First-principles data

According to r2SCAN meta-GGA, orthorhombic Bi$_2$Se$_3$ (applied [010]–[001] shear of +2.25%) has a hole mass (harmonic mean over directions) of 0.564 m_e, an energy relative to the unstrained cell of 1.008 meV/atom and a shear stress of 0.482 GPa. Experiment gives unstrained Bi2Se3 (R-3m) a hole mass of 0.12 m_e. According to PET-MAD-S 1.6 (machine-learned potential), monoclinic MgCu$_2$SiS$_2$Se$_2$ (C2) (remark: without LO-TO splitting) has a highest zone-center phonon of 467 cm-1. According to HSE06 hybrid DFT, tetragonal ZrNbPd$_{12}$Sb$_2$ (I4/mmm) (-0.8% axial strain in the [100] direction) has a calculated band gap of 0.00 eV. At the HSE06+D3 level, orthorhombic C$_2$Cl$_4$N$_3$P (Cmcm) (at 1.5 GPa) shows a lattice constant a of 6.878 Å, a lattice constant b of 12.61 Å, a lattice constant c of 8.414 Å, a density of 2.173 g/cm³, a mean distance to the nearest neighbour of 1.549 Å and a shortest distance from P to its first shell of neighbours of 1.607 Å. According to HISS, Ta3Nb2Fe (Cmmm) (spins ferromagnetic) has a calculated band gap of 0.00 eV. At the optB86b-vdW level, trigonal CaTiAs$_2$O$_8$ (P$\bar{3}$) shows a calculated smallest direct gap of 2.580 eV. At the DFT (PBEsol) level, tetragonal Eu$_4$Sb$_2$O (I4/mmm) shows a volume of 26.7 Å³/atom. At the r²SCAN+D3(BJ) level, orthorhombic Ga$_2$O$_3$ (Pnma) (+1.5% axial strain in the [100] direction) shows a calculated band gap of 2.07 eV. Experiment gives unstrained Ga2O3 (beta (monoclinic), C2/m) a band gap of 4.7 eV (XPS O 1s energy loss). At the r²SCAN+SOC level, LiCu8 (I4/mmm) shows a calculated band gap of 0.00 eV. According to r²SCAN+D4, monoclinic Li$_4$CdN$_2$ (C2/m) (biaxially strained by +2.4% in the (0001) plane) has an electron effective mass of 0.62 m_e. According to MN15-L, monoclinic Ge$_3$Si$_4$C$_3$ (Cm) (at 16 GPa) (remark: doubtful: the k-mesh, or the interpolation on it, may be too coarse) has a density of states within about 0.2 eV of the Fermi level of 0.112 states/eV per atom. According to PET-OMat-S (machine-learned potential), orthorhombic MgHg$_2$Zn$_2$Se$_5$ (C222$_1$) has a volume of 27.0 Å³/atom. According to DFT (PBEsol), rhombohedral WCo$_4$NiSi$_9$ (R3m) has a density of states within about 0.4 eV of the Fermi level of 0.333 states/eV per atom. According to rVV10, trigonal HfVSe$_3$Te (P3m1) (fixed HfTaSe$_3$Te cell) has an elastic constant C13 of 8.82 GPa, an elastic constant C33 of 32.31 GPa, an elastic constant C44 of 8.84 GPa, a largest spin moment on one atom of 1.288 μB and a Poisson's ratio (Hill average) of 0.266. According to r2SCAN meta-GGA, Pb3SnS4 (Cmmm) has a longest distance from S to its first shell of neighbours of 3.002 Å. At the vdW-DF-cx level, tetragonal V$_5$Mn$_4$Cu (P4/mmm) (at 6 GPa) shows a density of states within about 0.2 eV of the Fermi level of 0.548 states/eV per atom. At the MS1 level, rhombohedral CsCuF$_6$ (R$\bar{3}$) shows a calculated smallest direct gap of 1.431 eV. At the HSE06 hybrid DFT level, RbK2P (Pm-3m) (remark: doubtful: it includes the strain energy of another functional's geometry) shows an energy relative to the Fm-3m order of 221.4 meV/atom. According to HISS, monoclinic RbKMoCl$_4$Br$_2$ (C2) (-1.2% axial strain in the [001] direction) has a magnetic moment of 0.22 μB/atom. According to r2SCAN meta-GGA, orthorhombic Cd$_2$PtSn (Cmc2$_1$) (fixed Mg$_2$PtSn cell) has a mean distance to the nearest neighbour of 2.732 Å and a mean distance from the Cd site to its first shell of neighbours of 3.118 Å. According to r2SCAN meta-GGA, cubic NbFe$_2$ (Fd$\bar{3}$m) has an elastic constant C44 of 98.63 GPa, a largest spin moment on one atom of 2.444 μB, a Poisson's ratio (Hill average) of 0.290, a longitudinal speed of sound in a polycrystal of 5.992 km/s, a transverse speed of sound in a polycrystal of 3.261 km/s and an elastic Debye temperature of 453.6 K. At the rVV10 level, rhombohedral NdHI$_2$ (R3m) (fixed LaHI$_2$ cell) shows a magnetic moment of 0.75 μB/atom. At the rVV10 level, C10H24P2O4 (C2/m) (+2% uniaxial strain along [001]) shows an energy relative to the unstrained cell of 0.063 meV/atom and a uniaxial stress, positive in tension of 0.062 GPa. At the HSE06+D3 level, Ca2Al2Te5 (P-3m1) (+1.6% biaxial strain in the (0001) plane, other dimensions held) shows a calculated band gap of 0.95 eV. According to PET-OMat-S (machine-learned potential), CaRuC (P4/nmm) has a lowest optical phonon at the zone centre (negative if imaginary) of 78.78 cm⁻¹. At the HSE06+D3 level, C10H8N2 (P21/c) (at 3 GPa) shows a volume of 8.8 Å³/atom. Experiment gives C10H8N2 (P21/c) at ambient pressure a volume of 10.67 Å³/atom (100 K, diffraction). According to MACE-MPA-0 (machine-learned potential), cubic GaBi (Pm$\bar{3}$m) has a volume of 25.6 Å³/atom. According to DFT (PBEsol), wolframite-type MgMoO4 (P2/c) has a calculated smallest direct gap of 2.608 eV. In experiments on MgMoO4 (C2/m), the optical gap is 4.97 eV (the energy at which the edge's Urbach tails converge, from 100 to 500 K, by optical absorption, on a single crystal). According to rVV10, BiS (C2/m) has a mean distance from the Bi site to its 3 nearest neighbours of 2.844 Å. At the MACE-MPA-0 (machine-learned potential) level, monoclinic MoIr$_3$Pt$_2$ (C2/m) shows a volume of 14.9 Å³/atom. According to r2SCAN meta-GGA, cubic TiFePb$_2$O$_6$ (Fm$\bar{3}$m) has a volume of 11.9 Å³/atom. At the r2SCAN meta-GGA level, cubic LaP (Pm$\bar{3}$m) shows a density of states within about 0.2 eV of the Fermi level of 0.255 states/eV per atom and a mean Fermi velocity of 3.940 10⁵ m/s.